{"compound": "Ti2S3", "space_group": "R-3", "system": "+3% uniaxial strain along [11-20]", "method": "PET-OMAD-S (machine-learned potential)", "strain-induced change in total energy [meV/atom]": 5.355, "axial stress under uniaxial loading (tensile positive) [GPa]": 3.451}
{"compound": "La6Sn3Se2", "space_group": "I4/mmm", "method": "HSE06 hybrid DFT", "DOS within ~0.4 eV of E_F [states/eV per atom]": 0.448}
{"compound": "Ta2Re2STe7", "space_group": "P3m1", "system": "fixed V2Re2STe7 cell", "method": "rVV10", "total magnetic moment per atom [Bohr magnetons per atom]": 0.1}
{"compound": "As2S3O2", "space_group": "C2/c", "method": "DFT-LDA", "remark": "doubtful", "DOS within ~0.4 eV of E_F [states/eV per atom]": 0.286}
{"compound": "Ta2MnCuPt12", "space_group": "I4/mmm", "system": "+1% biaxial strain in the (001) plane, other dimensions held", "method": "DFT (PBEsol)", "mean distance to the closest neighbouring atom [Å]": 2.752, "distance from copper to the closest atom in its first coordination shell [Å]": 2.775, "longest center-to-vertex distance in the Cu coordination polyhedron [Å]": 2.800}
{"compound": "Ti4CoCu3", "space_group": "Pmm2", "method": "r2SCAN meta-GGA", "DOS within ~0.2 eV of E_F [states/eV per atom]": 0.742}
{"compound": "CaInNO", "space_group": "Pca21", "system": "on the lattice of CaGaNO", "method": "HSE06 hybrid DFT", "computed band gap E_g [eV]": 2.6}
{"compound": "TiPtPb", "space_group": "F-43m", "method": "PET-OMat-S+D3(BJ) (machine-learned potential)", "formation energy [eV per atom]": -0.5}
{"compound": "SnSSe", "space_group": "Pccm", "method": "r2SCAN+D3(BJ)", "computed band gap E_g [eV]": 1.9, "experiment": "SnSSe (alloy, P-3m1): band gap = 1.59 eV (nanostructure, diffuse reflectance)"}
{"compound": "VRh2", "space_group": "I4/mmm", "system": "fixed CrRh2 cell", "method": "DFT (PBEsol)", "DOS within ~0.2 eV of E_F [states/eV per atom]": 1.110, "avg. Fermi velocity v_F [10⁵ m/s]": 4.169, "G_VRH [GPa]": 124.1, "E_Hill [GPa]": 329.5, "elastic constant C11 [GPa]": 545.9, "elastic constant C12 [GPa]": 145.1}
{"compound": "PbBi2S4", "space_group": "R-3m", "system": "-3% (0001) biaxial strain", "method": "rev-vdW-DF2", "strain-induced change in total energy [meV/atom]": 14.33, "avg. in-plane stress (+ = tension) [GPa]": -2.951}
{"compound": "sodium hydrogen selenide (NaHSe)", "space_group": "C2/m", "method": "HSE06+D3(BJ)", "remark": "doubtful", "directional harmonic mean hole mass ⟨1/m_h*⟩⁻¹ [mₑ]": 1.271}
{"compound": "TiVCN", "space_group": "R3m", "method": "r2SCAN meta-GGA", "DOS within ~0.2 eV of E_F [states/eV per atom]": 0.416, "avg. Fermi velocity v_F [10⁵ m/s]": 4.316}
{"compound": "AgGe2Te3", "space_group": "C2/c", "system": "-1% (010) biaxial strain", "method": "DFT-LDA", "DOS within ~0.4 eV of E_F [states/eV per atom]": 0.441}
{"compound": "Ag5Cu2", "space_group": "I4/mmm", "method": "DFT (PBEsol)", "elastic constant C33 [GPa]": 144.4, "elastic constant C44 [GPa]": 63.69, "Poisson's ratio (Voigt–Reuss–Hill average)": 0.370, "longitudinal wave velocity of the polycrystalline aggregate [km/s]": 4.135, "transverse sound velocity v_t of the polycrystalline aggregate [km/s]": 1.877, "Debye temperature from elastic constants [K]": 254.6}
{"compound": "GaInB6N8", "space_group": "Pmm2", "system": "at 1 GPa", "method": "HSE06 hybrid DFT", "computed band gap E_g [eV]": 1.8}
{"compound": "ZrNbHg6", "space_group": "Amm2", "method": "r2SCAN+SOC", "DOS within ~0.4 eV of E_F [states/eV per atom]": 0.616}
{"compound": "K2PdS2", "space_group": "Cmc21", "method": "DFT (PBEsol)", "lowest Γ-point phonon frequency excluding acoustic modes (imaginary reported as negative) [cm^-1]": 24.27}
{"compound": "ZrTi2PdNi3P4", "space_group": "Pm", "system": "-1.5% (001) biaxial strain", "method": "r2SCAN meta-GGA", "a-axis length [Å]": 6.089, "cell parameter along the b axis [Å]": 3.586, "length of lattice vector c [Å]": 7.013, "density ρ [g/cm³]": 6.435, "mean distance to the closest neighbouring atom [Å]": 2.322, "distance from zirconium to the closest atom in its first coordination shell [Å]": 2.574}
{"compound": "ZrSe3", "space_group": "P21/m", "method": "HSE06+D3", "V/N [Å³/atom]": 24, "experiment": "volume = 23.74 Å³/atom (diffraction)"}
{"compound": "NiAg8", "space_group": "I4/mmm", "method": "MACE-MPA-0 (machine-learned potential)", "remark": "without LO-TO splitting", "maximum zone-center phonon frequency (no LO-TO splitting) [cm^-1]": 148}
{"compound": "Mg2InN", "space_group": "R-3m", "method": "PET-OMat-S (machine-learned potential)", "formation energy [eV per atom]": -0.5}
{"compound": "antiperovskite Sr3GeO", "space_group": "Pnma", "system": "at a pressure of 4 GPa", "method": "HSE06 hybrid DFT", "computed smallest valence-to-conduction band gap at the same k-point [eV]": 0.708, "median of the energy distribution of optical transitions [eV]": 2.892}
{"compound": "W4Ag", "space_group": "I4/m", "method": "HSE06 hybrid DFT", "computed band gap E_g [eV]": 0.0}